Simulation summary

We ran rev-vdW-DF2 on ordered InSe0.5S0.5 (P3m1) and found that its volume is 29 Å³/atom.
We ran LDA on Ag3AlB8 (P6/mmm) and found that its volume is 10 Å³/atom.
When ordered HgS0.25Te0.25Se0.5 (Cm) is calculated with r2SCAN, the volume is 30 Å³/atom.
When CaCuPtSi2 (I-4m2) ((001) biaxial strain, ε = -1.2%) is calculated with PBEsol, the volume is 16 Å³/atom.
We ran HSE06 on Co2NiAl3 (C2/m) and found that its volume is 12 Å³/atom.
We ran rVV10 on dehydroxylated pyrophyllite (Al2Si4O11) (P-1) (uniaxial [010] strain of -1.5%) and found that its volume is 13 Å³/atom. Experimentally, unstrained Al2Si4O11 (P-1) has a volume of 13.02 Å³/atom (diffraction).
When MoZr2N (Immm) is calculated with PBEsol, the volume is 16 Å³/atom.
We ran r2SCAN on IrPt (I41/amd) and found that its volume is 15 Å³/atom.
When ScGe (P21/m) is calculated with BEEF-vdW, the volume is 19 Å³/atom.
When GeZr2TiO8 (Cmm2) is calculated with MACE-MPA-0 (machine-learned potential), the volume is 12 Å³/atom.
When CsPbBr3 (I4/mcm) is calculated with SCAN+rVV10, the volume is 39 Å³/atom. Experimentally, CsPbBr3 (Pnma) has a volume of 39.66 Å³/atom (293 K, diffraction).
We ran PET-MAD-S 1.6 (machine-learned potential) on VIr2Zn (P4/mmm) (at 2 GPa) and found that its volume is 14 Å³/atom.
We ran SevenNet-0 (machine-learned potential) on LiGaO2 (R-3m) and found that its volume is 11 Å³/atom. In experiments on LiGaO2 (Pna21), the volume is 10.75 Å³/atom (diffraction).
When Ni2In3 (P-3m1) is calculated with vdW-DF2, the volume is 20 Å³/atom. Experiment gives it a volume of 17.65 Å³/atom (diffraction).
We ran PET-OMAD-S (machine-learned potential) on SrAgBr6 (P-1) and found that its volume is 34 Å³/atom.
We ran WC on ordered Mg0.4Cd0.6Te (I-4m2) (uniaxial [100] strain of +2.4%) and found that its volume is 34 Å³/atom.
We ran HSE06 on Cs2KAc3Te6 (C2/m) and found that its volume is 45 Å³/atom.
When omega-Mo is calculated with PBEsol, the volume is 16 Å³/atom. Experimentally, Mo (Im-3m) has a volume of 15.58 Å³/atom (diffraction).
When KBa2O6I (Fm-3m) is calculated with HSE06, the volume is 16 Å³/atom.
We ran r2SCAN+SOC on Pt2Zn4AlSi (P-6m2) and found that its volume is 15 Å³/atom.
When In2AlSb3 (Cm) is calculated with PBEsol, the volume is 25 Å³/atom.
When Pd2Au3In3 (P-62m) is calculated with HSE06, the volume is 18 Å³/atom.
We ran HSE12s on AlB2-type ZrB2 (P6/mmm) and found that its volume is 10 Å³/atom. In the lab, it shows a volume of 10.18 Å³/atom (diffraction).
We ran PBEsol+D3(BJ) on PF3 (Ama2) (at 0.5 GPa) and found that its volume is 14 Å³/atom.
When In6N2P2SbAs (P1) is calculated with PET-MAD-S 1.6 (machine-learned potential), the volume is 23 Å³/atom.
When Al3P2Sb (I-4m2) is calculated with LDA, the volume is 23 Å³/atom.
When ScZrRhCu (F-43m) ((001) biaxial strain, ε = +1.5%) is calculated with PBEsol, the volume is 17 Å³/atom.
We ran HSE06 on Ag2In (Cmcm) and found that its volume is 19 Å³/atom.
When Fr2YInI6 (Fm-3m) is calculated with SOGGA11, the volume is 65 Å³/atom.
We ran r2SCAN on KB2NbO6 (R-3) and found that its volume is 13 Å³/atom.
We ran LDA on ZrIrP (P-62m) and found that its volume is 15 Å³/atom.
When MgLuZn (P-62m) is calculated with r2SCAN-L, the volume is 21 Å³/atom.